Computed values

Q: What does CHGNet 0.3.0 (machine-learned potential) give for Co2PdPtCu4 [P4mm] (at 15 GPa)?
A: The average volume per atom is 12 Å^3/atom.

Q: What does revPBE give for intermetallic TiAl [R-3m]?
A: The average volume per atom is 17 Å^3/atom.

Task: estimate the PET-OMat-S (machine-learned potential) result for intermetallic MnCoPt2 [Pmmm].
Answer: average volume per atom 14 Å^3/atom

Task: estimate the PET-OMat-S (machine-learned potential) result for Y4CdAs4S [R3m] (uniaxially strained by +2% along [0001]).
Answer: average volume per atom 33 Å^3/atom

Q: What does GGA-PBEsol give for intermetallic PdNiIn3 [P3m1] (uniaxially strained by +1.5% along [0001])?
A: The average volume per atom is 19 Å^3/atom.

Task: estimate the LDA result for tin lead germanide (SnPbGe2) [Pmm2].
Answer: average volume per atom 24 Å^3/atom

Q: What does GGA-PBEsol give for molybdenum carbide (MoC) [P6_3mc]?
A: The average volume per atom is 12 Å^3/atom.

Task: estimate the GGA-PBEsol result for cobalt nickel germanide (CoNi2Ge6) [I4/mmm].
Answer: average volume per atom 15 Å^3/atom

Q: What does PET-MAD-S 1.6 (machine-learned potential) give for thallium aluminum selenide (TlAlSe2) [I4/mcm] ((100) biaxial strain, ε = +2.25%)?
A: The average volume per atom is 27 Å^3/atom.

Task: estimate the MACE-MPA-0+D3(BJ) (machine-learned potential) result for tetragonal SrZrO3.
Answer: average volume per atom 14 Å^3/atom
Measurements on SrZrO3 (Pnma) find a volume of 13.79 Å³/atom (diffraction).

Q: What does SevenNet-l3i5 (machine-learned potential) give for cobalt zirconium silicide (Co2ZrSi2) [I4/mmm] ((001) biaxial strain, ε = -1%)?
A: The average volume per atom is 13 Å^3/atom.

Task: estimate the PET-MAD-S 1.6 (machine-learned potential) result for PbBaZr2O6 [P4/mmm] (+1% uniaxial strain along [100]).
Answer: average volume per atom 15 Å^3/atom